According to DFT-PBE, zincblende ZnS (uniaxial strain ∥ [001]: -1.6%) (remark: without LO-TO splitting) has a maximum zone-center phonon frequency (no LO-TO splitting) of 264 cm⁻¹. Measurements on unstrained ZnS (F-43m) find a highest zone-centre phonon of 278 cm⁻¹ (at 16 K, by Raman scattering).

At the GFN1-xTB (tight binding) level, WS2 (P63/mmc) (biaxial ε_∥ = -2.4%, (0001) plane) shows a softest optical mode frequency at q = 0 (negative if unstable) of 23.90 cm⁻¹.

According to GFN1-xTB (tight binding), zincblende AlP (F-43m) (biaxial ε_∥ = -1%, (110) plane) has a softest optical mode frequency at q = 0 (negative if unstable) of 373.2 cm⁻¹.

According to DFT-PBEsol, Cs2MnCoI6 (P-3m1) has a density of states within about 0.2 eV of the Fermi energy of 0.695 states/eV per atom, a spin polarisation of the electronic states near the Fermi level of 99.82 % and a maximum local spin moment of 4.487 Bohr magnetons.

According to WC, a 2D slab of GeSb2SeTe3 has a theoretical direct band gap of 0.469 eV.

According to DFT-PBEsol, FeSb2 (Pa-3) has a volumetric mass density of 8.137 g/cm^3, a mean nearest-neighbour distance of 2.575 Å, a unit cell dimension a of 6.252 Å and a minimum pair distance r_min around Fe sites of 2.575 Å. Experimentally, FeSb2 (marcasite, Pnnm) has a density of 8.27 g/cm³ (from X-ray cell).

At the SCAN level, 1T-TiTe2 shows a density of states within about 0.2 eV of the Fermi energy of 0.412 states/eV per atom and a mean carrier speed at the Fermi energy of 4.867 10⁵ m/s.

According to DFT-PBE, Tm2CoB2 (Pnma) has a unit cell dimension a of 6.227 Å, a length of lattice vector b of 5.073 Å and a lattice parameter c of 10.21 Å.

According to DFT-PBEsol, ordered In0.2Ga0.8P (R3m) (P = 1 GPa) has a theoretical direct band gap of 1.131 eV.

At the DFT-PBEsol level, ordered Ga0.75Al0.25P (P3m1) (uniaxial strain ∥ [0001]: -1%) shows a theoretical energy band gap of 1.35 eV.

At the PET-MAD-S 1.6 (machine-learned potential) level, ordered SnSi2.5Ge2.5C (R3m) shows a C44 of 45.28 GPa, a Poisson's ratio from the Hill-averaged bulk and shear moduli of 0.260, a hardness (Vickers, empirical estimate) of 7.205 GPa, a polycrystalline longitudinal elastic wave velocity v_l of 5.670 km s⁻¹, a transverse wave speed c_T in a polycrystalline solid of 3.228 km s⁻¹ and a θ_D from the mean sound velocity of 394.8 K.

At the PET-OMat-S (machine-learned potential) level, MnFeCo3Ni3 (Pmmm) shows a formation energy of -0.03 eV atom⁻¹.